We ran r²SCAN on SnCs<sub>2</sub>F<sub>4</sub> in Cmcm and found that its crystal density is 4.20 g/cc, its formation energy with respect to competing phases is 12 meV per atom and its atomisation energy per atom is 3.91 eV/atom.
We ran r²SCAN on V<sub>10</sub>Mg<sub>11</sub>O<sub>21</sub> in P-3m1 and found that its bulk modulus K is 179 GPa.
Experimentally, K2C2O4 (Pbam) has a volume of 14.35 Å³/atom (diffraction). When dipotassium oxalate (K<sub>2</sub>C<sub>2</sub>O<sub>4</sub>) in Pbam is calculated with r2SCAN+rVV10, the volume per atom is 13.8 A^3/atom.
When SnIn<sub>2</sub>Co in P4<sub>2</sub>/mnm is calculated with r²SCAN, the max. atomic moment is 1.01 μB, the magnetic polarization J is 0.13 T, the magnitude of the spin polarization at the Fermi level is 13 % and the energy of the lowest non-ferromagnetic order relative to the ferromagnetic state is 6 meV per magnetic atom.